DFT results

PbSnZnTe3 (lead tin zinc telluride) (I4mm, #107) / DFT (PBEsol) / volume per atom: 29.4 Å^3/atom
Y-Ni-Al compound YNi7Al4 (Pm, #6) / HISS / volume per atom: 12.9 Å^3/atom
Lu2C (lutetium carbide) (P-3m1, #164) / hybrid DFT (HSE06) / volume per atom: 21.4 Å^3/atom
S (Cmcm, #63) / PET-OMAD-S+D3(BJ) (machine-learned potential) / volume per atom: 20.7 Å^3/atom [experiment: S (Fddd): volume 25.76 Å³/atom (298 K, diffraction)]